First-principles data

Formula & Symmetry & Case & Method & Remark & Result & experiment \\
\hline
NaLiBa2P2 & P-62m & - & DFT-r2SCAN & doubtful: it includes the strain energy of another functional's geometry & ΔH$_{f}$ -1.00 eV atom⁻¹ & - \\
KAu3S2 & C2/m & - & DFT-PBE & - & harmonic mean of the directional hole effective masses 1.990 mₑ & - \\
BiRuO3 & R3c & - & DFT-PBEsol & - & cell volume per atom 11.8 A^3/atom & - \\
rhombohedral Be$_{2}$Zn$_{3}$S$_{3}$Se$_{2}$ & R3m, no. 160 & biaxial ε$_{∥}$ = -0.75%, (0001) plane & PET-OMAD-S (machine-learned potential) & - & cell volume per atom 18.2 A^3/atom & - \\
orthorhombic Ba$_{2}$AuSbSe$_{4}$ & Pmmm, no. 47 & - & DFT-r2SCAN & - & cell volume per atom 31.7 A^3/atom & - \\
orthorhombic Ta$_{4}$VFe$_{5}$B$_{5}$ & Pmmn, no. 59 & - & DFT-PBE & - & a 3.160 Å; lattice parameter b 17.24 Å; lattice constant c 5.931 Å & - \\
CrB-type calcium monosilicide & - & pressurized to 8 GPa & DFT-PBEsol & - & min. optical phonon freq. at Γ (imag. as negative) 173.1 1/cm & - \\
K3TaNb2O9 & Cmmm & -0.8% biaxial strain in the (001) plane & DFT-PBEsol & - & E$_{strain}$ 2.720 meV atom⁻¹; mean biaxial stress (tension positive) -4.012 GPa & - \\
rhombohedral HgCdC$_{2}$O$_{6}$ & R$\bar{3}$, no. 148 & biaxial ε$_{∥}$ = +3%, (0001) plane & PW91 & - & calculated band gap 1.47 eV & - \\
Ta3SnS6 & P63/mcm & +2% biaxial strain in the (11-20) plane & DFT-PBEsol & - & mean density of states in a window of roughly ±0.4 eV centred on E$_{F}$ 0.264 states/eV per atom; E$_{strain}$ 7.370 meV atom⁻¹; mean biaxial stress (tension positive) 2.860 GPa & - \\
α-lithium aluminate & - & - & vdW-DF-C09 & - & cell volume per atom 8.2 A^3/atom & LiAlO2 (P41212): volume 10.43 Å³/atom (345 K, diffraction) \\
ZrSeS & - & sheet, on the lattice of SnSeS & DFT-PBEsol & doubtful & VBM depth below vacuum 6.12 eV & - \\
trigonal CdZn$_{3}$S$_{4}$ & P3m1, no. 156 & - & DFT-PBE & - & min. optical phonon freq. at Γ (imag. as negative) 42.70 1/cm & - \\
trigonal Sc$_{2}$Ge$_{2}$Se$_{5}$ & P$\bar{3}$m1, no. 164 & - & LAK & - & calculated band gap 1.15 eV & - \\
CsCl-type MgAu & - & pressurized to 8 GPa & LAK & - & cell volume per atom 16.7 A^3/atom & MgAu (Pm-3m) at ambient pressure: volume 17.48 Å³/atom (diffraction) \\
Li2Sr2Mg2O5 & P-3m1 & - & rigid-ion Morse (force field) & - & B$_{0}$ 111 GPa & - \\
tetragonal Pb$_{2}$TiTaO$_{6}$ & P4/mmm, no. 123 & [110] axis strained uniaxially by +0.8% & DFT-PBE & - & a 4.040 Å; lattice constant c 8.082 Å; crystallographic density D$_{x}$ 9.307 g/cc; nearest-neighbor distance averaged over all atoms 2.159 Å; shortest center-to-vertex distance in the Ti coordination polyhedron 2.020 Å; first-shell Ti bond distance (max.) 2.030 Å & - \\
tetragonal Li$_{2}$SnWO$_{6}$ & P4/m, no. 83 & - & PET-OMAD-S (machine-learned potential) & without LO-TO splitting & ω$_{max}$(Γ) 860 1/cm & - \\
diamond (carbon) & - & (001) in-plane biaxial strain of -1.5%, no out-of-plane cell relaxation & PET-OMat-S (machine-learned potential) & - & E$_{strain}$ 9.624 meV atom⁻¹; mean biaxial stress (tension positive) -18.35 GPa & - \\
Ag4TeO5 & P-1 & - & SevenNet-0 (machine-learned potential) & - & B$_{0}$ 44 GPa & - \\
rhombohedral PdNi$_{6}$ & R$\bar{3}$, no. 148 & - & DFT-PBE & - & mean density of states in a window of roughly ±0.2 eV centred on E$_{F}$ 1.712 states/eV per atom; spin polarisation near the Fermi level -80.07 %; maximum local spin moment 0.688 μB & - \\
CdI2-type platinum diselenide & - & biaxial ε$_{∥}$ = -2.25%, (0001) plane & DFT (LDA) & - & mean density of states in a window of roughly ±0.2 eV centred on E$_{F}$ 0.254 states/eV per atom; avg. Fermi velocity v$_{F}$ 4.692 10⁵ m/s; E$_{strain}$ 13.54 meV atom⁻¹; mean biaxial stress (tension positive) -4.872 GPa & - \\
NaFeN & P63mc & -0.5% biaxial strain in the (10-10) plane & DFT (LDA) & - & calculated band gap 0.26 eV & - \\
Hf4Pt3NiGe4 & R3m & - & DFT-r2SCAN & - & calculated smallest direct gap 1.507 eV & - \\
CoCu3Al3 & Imm2 & +2.25% biaxial strain in the (100) plane, other dimensions held & MACE-MPA-0 (machine-learned potential) & - & E$_{strain}$ 10.78 meV atom⁻¹; mean biaxial stress (tension positive) 5.668 GPa & - \\
monoclinic AlSbP$_{2}$Cl$_{2}$ & P2/m, no. 10 & - & DFT-PBE & doubtful & mean density of states in a window of roughly ±0.2 eV centred on E$_{F}$ 0.275 states/eV per atom & - \\
L12 AlFe$_{3}$ & Pm$\bar{3}$m, no. 221 & - & EAM (force field) & without LO-TO splitting & ω$_{max}$(Γ) 281 1/cm & - \\
orthorhombic AuSn$_{8}$Sb & C222, no. 21 & biaxial ε$_{∥}$ = -2.4%, (001) plane & DFT-r2SCAN & - & a 6.361 Å; lattice parameter b 12.23 Å; lattice constant c 6.965 Å; crystallographic density D$_{x}$ 7.772 g/cc; nearest-neighbor distance averaged over all atoms 2.927 Å; shortest center-to-vertex distance in the Au coordination polyhedron 2.872 Å & - \\
Mn2SeTe & P2/m & -3% uniaxial strain along [001] & DFT-r2SCAN & - & maximum local spin moment 4.356 μB; E$_{strain}$ 7.126 meV atom⁻¹; stress along the uniaxial loading direction (positive for tension) -3.581 GPa & - \\
hexagonal Co$_{2}$PI & P$\bar{6}$m2, no. 187 & - & DFT-PBE & - & ΔH$_{f}$ 0.03 eV atom⁻¹ & - \\
trigonal Pt$_{2}$TlS$_{3}$ & P$\bar{3}$m1, no. 164 & biaxial ε$_{∥}$ = +0.75%, (0001) plane & DFT-PBE & - & out-of-plane strain normal to (0001) -1.106 % & - \\
orthorhombic WMo$_{2}$ & Fmmm, no. 69 & [010] axis strained uniaxially by -2% & DFT-PBE & - & first-shell W bond distance (max.) 2.766 Å; strain averaged over the two transverse directions 0.650 % & - \\